Computed values

At the r²SCAN level, perovskite-type RbNbO3 (Amm2) shows an E_form of -2.70 eV per atom. According to r2SCAN+rVV10, tetragonal RbAlSiTe4 (P4/nbm) has an E_form of -0.59 eV per atom. At the r2SCAN+D4 level, monoclinic Hg3AlOF7 (Cm) shows an E_form of -2.15 eV per atom. At the r2SCAN+rVV10 level, orthorhombic Li2PbSnTe3 (Pnma) shows an E_form of -0.62 eV per atom. According to r²SCAN, ThMo2Si2C (P4/mmm) has an E_form of -0.55 eV per atom. According to GGA-PBEsol, cubic Li2AuTe (Fm-3m) has an E_form of -0.58 eV per atom. According to r²SCAN, CaYS2 (R-3m) has an E_form of -2.35 eV per atom. According to HSE, monoclinic ordered ZnGeSb0.5P1.5 (C2) has an E_form of -0.19 eV per atom. As measured, As2Se3 (P21/c) has a formation enthalpy of -85.9 kJ/mol (at 298 K, by fluorine combustion calorimetry). According to vdW-DF3-opt2, rhombohedral As2Se3 (R-3m) has an E_form of -0.12 eV per atom. At the r²SCAN level, Ta2VO6 (P42/mnm) shows an E_form of -2.97 eV per atom. Experimentally, Ca(ClO2)2 (phase not stated) has a formation enthalpy of -162.1 kcal/mol, or -1.004 eV/atom (298 K). According to r²SCAN, Ca(ClO2)2 (C2) has an E_form of -0.79 eV per atom. At the r²SCAN level, tetragonal CaPd2B2C (I4/mmm) shows an E_form of -0.46 eV per atom. According to r²SCAN, monoclinic FeCoP5S (C2/m) has an E_form of -0.43 eV per atom. According to r²SCAN, tetragonal NaHoIn6 (P4/mmm) has an E_form of -0.31 eV per atom. Measurements on LuCl3 (C2/m) find a formation enthalpy of -226 kcal/mol (298 K, critical evaluation of experiments). According to rev-vdW-DF2, hexagonal LuCl3 (P63/mmc) has an E_form of -2.30 eV per atom. According to r2SCAN+rVV10, tetragonal Lu4ReTe2 (I4/mcm) has an E_form of -0.85 eV per atom.